With DFT-r2SCAN, we obtain for BeZnSi2As4 (I-4) a D$_{calc}$ of 4.42 g cm⁻³, an energy above the lowest-energy combination of other phases of 9 meV/atom and a cohesive energy E$_{c}$ of 3.53 eV atom⁻¹.
Calculations on Ce$_{2}$AlVO$_{6}$ (P2$_{1}$/c) with r2SCAN+U (remark: the magnetic order is undecided) yield a total magnetic moment per atom of 0.40 μB/atom.
Calculations on tetragonal Heusler Rh$_{2}$FeSn with DFT-r2SCAN yield a modulus of elasticity in shear of 84 GPa and a Young's modulus (Y) of 222 GPa.
Calculations on PtSe (P42/mmc) with Boltzmann equation in r2SCAN yield a lattice thermal conductivity anisotropy ratio κ$_{max}$/κ$_{min}$ at 300 K (BTE, r2SCAN) of 1.15, a lowest directional κ$_{L}$ at 300 K (r2SCAN, phonon BTE) of 34.49 W/m·K, a mode-averaged phonon linewidth normalized by frequency at 300 K with the r2SCAN meta-GGA of 0.3 % and a directionally averaged lattice thermal conductivity κ$_{L}$ at 300 K from the r2SCAN phonon BTE of 37.91 W/m·K.
Calculations on Hf$_{2}$ZnN (P6$_{3}$/mmc) with DFT-r2SCAN yield a modulus of elasticity in shear of 95 GPa and a Young's modulus (Y) of 236 GPa.
With DFT-HSE06, we obtain for Bi$_{2}$Sn$_{3}$Te$_{6}$ (R$\bar{3}$m) a computed minimum direct band gap of 0.56 eV and a computed band gap including spin-orbit coupling of 0.00 eV.
With DFT-r2SCAN, we obtain for AgCuCdSiSe$_{4}$ (I$\bar{4}$) an aa component of the lattice thermal conductivity tensor at 300 K (BTE with r2SCAN force constants) of 1.22 W/m·K, a r2SCAN lattice thermal conductivity κ$_{L}$ in the b direction at 300 K from the phonon Boltzmann equation of 1.22 W/m·K, a lattice thermal conductivity along the c axis at 300 K (BTE, r2SCAN) of 1.01 W/m·K, a phonon MFP at 50% of cumulative κ$_{L}$ at 300 K from the Boltzmann transport equation with r2SCAN of 45.4 nm, a mean κ$_{lat}$ at 300 K with no phonon–isotope scattering (r2SCAN phonon BTE) of 1.16 W/m·K and a r2SCAN BTE 4ph share of heat-carrying phonon scattering at T = 300 K of 21.9 %.
With DFT-r2SCAN, we obtain for GdZnGe (P6$_{3}$/mmc) a total magnetic moment per atom of 0.00 μB/atom.
Experimentally, InSe (3-layer polytype, R3m) has a bulk modulus of 35 GPa (ultrasonic measurement). Calculations on InSe (P6$_{3}$mc) with r2SCAN+rVV10 yield an incompressibility of 28 GPa.
With r2SCAN's bands fitted to HSE06's (with spin-orbit coupling), we obtain for AlSe (P6$_{3}$/mmc) a HSE06+SOC band gap of the bands used of 1.60 eV.
With phonons alone in r2SCAN, at 300 K, we obtain for Ca2Pt3Al9 (Cmcm) an electron MFP at 300 K from r²SCAN of 20.3 nm.
Calculations on Ca$_{2}$Al$_{3}$Ge (Cm) with r2SCAN+rVV10 yield a cell volume per atom of 21.9 Å^3/atom.
Calculations on La$_{3}$CS$_{2}$ (Fddd) with phonons alone in r2SCAN, at 300 K yield a r2SCAN electron mean free path at 300 K, including any spin-orbit correction of 5.5 nm and a phonon-limited electrical resistivity at 300 K (r2SCAN, including any spin-orbit correction) of 52.39 μΩ cm.
Calculations on SrScSi4N7 (P63mc) (gap: G0W0, wavelength: 193, period: 100, width: 30, height: 150) with Meep, on r2SCAN with the gap of G0W0@r2SCAN yield a wire-grid polarizer extinction ratio at 193 nm of 19.8 dB and a pass-axis transmittance of the wire grid at 193 nm of 29 %.
In the lab, ZrW2O8 (P213) shows a volume of 17.44 Å³/atom (diffraction). Calculations on ZrW2O8 (C2/m) with r2SCAN+rVV10 yield a cell volume per atom of 14.3 Å^3/atom.
Calculations on LiTlPbO$_{4}$ (Imma) with Boltzmann equation in r2SCAN yield a relative coherence contribution to the lattice thermal conductivity at 300 K (BTE, r2SCAN) of 12.61 %, a lattice thermal conductivity anisotropy ratio κ$_{max}$/κ$_{min}$ at 300 K (BTE, r2SCAN) of 1.27, a lowest directional κ$_{L}$ at 300 K (r2SCAN, phonon BTE) of 2.90 W/m·K, a mean fractional phonon linewidth at T = 300 K from r²SCAN Boltzmann transport calculations of 6.90 % and a r²SCAN-calculated mean κ$_{ph}$ at 300 K of 3.22 W/m·K.